DFT results

Rb2LiNpCl6 (space group C2/m) / r²SCAN+rVV10 / volume 28.2 Å³/atom
zinc-blende BSb / revTPSS / volume 17.9 Å³/atom
Ti₃VMn₂ (space group P4/mmm) / r²SCAN / volume 15.1 Å³/atom
BaN (space group P-1) / r²SCAN+rVV10 / volume 29.3 Å³/atom
Ba8SbP4 (space group F-43m) / r²SCAN+rVV10 / volume 47.6 Å³/atom
ZrCl3 (space group P63/mcm) / MS2 / volume 29.8 Å³/atom; vs measured: ZrCl3 (C2/m): volume 40.84 Å³/atom (diffraction)
MgHfIrIn (space group P4mm) / r²SCAN / volume 18.9 Å³/atom
UNiSi (space group Pnma) / r²SCAN / volume 16.9 Å³/atom
franklinite (ZnFe₂O₄) / r²SCANh / volume 10.6 Å³/atom; vs measured: volume 10.74 Å³/atom (diffraction)
Sr₃Ca₂P₃ (space group P6₃/mcm) / r²SCAN+rVV10 / volume 27.2 Å³/atom
Sb2O5 (space group C2/c) / revTPSS / volume 11.7 Å³/atom; vs measured: volume 11.37 Å³/atom (diffraction)
CaLaB (space group Cmcm) / r²SCAN / volume 28.1 Å³/atom
LaNb4S8 (space group C2/m) / r²SCAN / volume 22.3 Å³/atom
Tl₃Np₂O₇ (space group P-1) / r²SCAN / volume 17.4 Å³/atom
K₂MgPaS₄ (space group P2/m) / r²SCAN+rVV10 / volume 24.9 Å³/atom
SrBiTeO₆ (space group P-31c) / r²SCAN / volume 15.7 Å³/atom